Calculated properties

| compound | space group | method | result | measured |
|---|---|---|---|---|
| La3CoRu | P21/m, no. 11 | r²SCAN | antiferromagnetic ordering temperature 166 K | - |
| EuMnBi2 | I4/mmm, no. 139 | r²SCAN+U | antiferromagnetic ordering temperature 205 K; mean-field ordering temperature 643 K | Néel temperature = 315 K (for Mn, roughly, of the Mn moments, by magnetic susceptibility, on a single crystal) |
| NbCrGaC | P-3m1, no. 164 | r²SCAN | antiferromagnetic ordering temperature 675 K; mean-field ordering temperature 1010 K; Θ_CW -117 K; magnon bandwidth W 363 meV; maximum magnon velocity v_max 49 km s⁻¹ | - |
| EuSn3 | Pm-3m | r²SCAN+U | antiferromagnetic ordering temperature 40 K; mean-field ordering temperature 51 K; magnon bandwidth W 6.3 meV | Néel temperature = 36.5 K (in 6.5 kOe field, magnetic measurements) |